crystal, space group, system, functional, remark, ω_max(Γ) [cm-1], experiment
ordered Hg0.5Zn0.5Se0.5Te0.5, R3m, -, DFT (r2SCAN), without LO-TO splitting, 175, -
Sn2ZnS3, P-3m1, -, PET-OMAD-S (machine-learned potential), without LO-TO splitting, 257, -
ScBiO3, P4mm, at 12 GPa, MACE-MPA-0 (machine-learned potential), without LO-TO splitting, 660, -
ordered In0.5Al0.5P0.5Sb0.5, P3m1, -, PET-MAD-S 1.6 (machine-learned potential), without LO-TO splitting, 401, -
4H-Ge, P6_3/mmc, +5.4% shear strain between [1-100] and [11-20], GFN1-xTB (tight binding), without LO-TO splitting, 234, "unstrained Ge (diamond, Fd-3m): highest zone-centre phonon = 300.7 cm⁻¹ (single crystal, 298 K, Raman scattering)"
NaH, Fm-3m, -, DFT (PBEsol), without LO-TO splitting, 528, "highest zone-centre phonon = 500.3 cm⁻¹ (powder, zone-centre TO phonon)"
Ga5NAs4, R3m, -, GFN1-xTB (tight binding), without LO-TO splitting, 433, -
ordered Ga0.75In0.25Sb, R3m, -, PET-OMat-S (machine-learned potential), without LO-TO splitting, 206, -